## Ba2UP2O10 in C2/m, +1.5% biaxial strain in the (100) plane
PBEsol results
V/N: 15.7 Å3/atom
measured: unstrained Ba2UP2O10 (C2/m): volume = 15.35 Å³/atom (293 K, diffraction)

## Sr2ZrHfO6 in Fm-3m
HSE06 results
calculated min. direct gap: 5.091 eV

## Nb2CrMn3Ni6 in C2/m, monoclinic
LDA results
remark: doubtful
electronic density of states near the Fermi level (within about 0.4 eV): 0.719 states/eV per atom
spin polarisation near the Fermi level: -41.61 %
largest atomic spin magnetic moment: 2.320 μ_B

## MoNi4 in I4/m, tetragonal, +2% biaxial strain in the (110) plane, other dimensions held
PBEsol results
electronic density of states near the Fermi level (within about 0.2 eV): 1.090 states/eV per atom
strain-induced change in total energy: 14.67 meV per atom
average of the two in-plane principal stresses (tension taken as positive): 10.24 GPa

## MnFe3N4 in P-43m, cubic
PBEsol results
total magnetic moment per atom: 0.06 μB per atom

## Co2AsO6 in P-31m, trigonal
HSE06 results
calculated energy band gap: 0.00 eV

## Mn2Ir2Co2GaSi in P-4m2, tetragonal, +1.5% biaxial strain in the (001) plane
PBEsol results
unit-cell parameter a: 4.166 Å
c-axis lattice parameter: 5.737 Å
ρ: 11.84 g/cm³
average nearest-neighbor distance: 2.511 Å
shortest Mn nearest-neighbour distance: 2.492 Å
longest Mn bond length in the first coordination shell: 2.567 Å

## Al6C3N2 in R-3m, rhombohedral
r2SCAN results
C44: 103.6 GPa
polycrystalline Poisson's ratio ν (Hill average): 0.230
longitudinal sound velocity vl (polycrystalline): 10.46 km s⁻¹
vt (polycrystal): 6.192 km s⁻¹
θD from elastic constants: 912.6 K